Computed values

1. Y₄FeRuNi₂ (I4/mmm), biaxial ε∥ = -2.25%, (110) plane: HSE06 theoretical band gap E$_{g}$ 0.00 eV
2. BaAg$_{2}$TiF$_{8}$ (P2/m): SevenNet-l3i5 (machine-learned potential) cell volume per atom 16.9 Å³/atom
3. Pb$_{4}$ZnS$_{5}$ (I4): PBEsol (remark: doubtful) mean high-frequency relative permittivity 14.62, long-wavelength refractive index n$_{∞}$ averaged over polarisation directions 3.823
4. rhombohedral V₂SSeTe₂ (R3m), lattice parameters set to Zr₂SSeTe₂ values: HSE06 theoretical band gap E$_{g}$ 0.00 eV
5. TaTiRh$_{4}$Al$_{6}$ (I4/mmm): HSE06 cell volume per atom 14.1 Å³/atom
6. germanium ditelluride (P-3m1), at the lattice parameters of SiTe$_{2}$: rVV10 (remark: without LO-TO splitting) ω$_{max}$(Γ) 97 1/cm
7. HgSn$_{2}$Se$_{2}$Te (P3m1): r2SCAN cell volume per atom 27.5 Å³/atom
8. Mg$_{2}$LaNbO$_{6}$ (I4/m): HSE06 theoretical lowest direct band-gap energy E$_{dir}$ 2.975 eV
9. HfNbN$_{2}$ (Pmm2): PBEsol+DMFT theoretical band gap E$_{g}$ 0.00 eV
10. Pb3O4 (P21/c), on the lattice of Sn3O4: r²SCAN+rVV10 (remark: without LO-TO splitting) ω$_{max}$(Γ) 649 1/cm [measured: unstrained Pb3O4 (minium, P42/mbc): highest zone-centre phonon 548 cm⁻¹ (powder, 295 K, micro-Raman)]
11. BeCd$_{4}$Se$_{5}$ (R3m): PET-MAD-S 1.6 (machine-learned potential) formation energy -0.73 eV atom⁻¹
12. potassium bisulfide (R3m): r2SCAN cell volume per atom 23.1 Å³/atom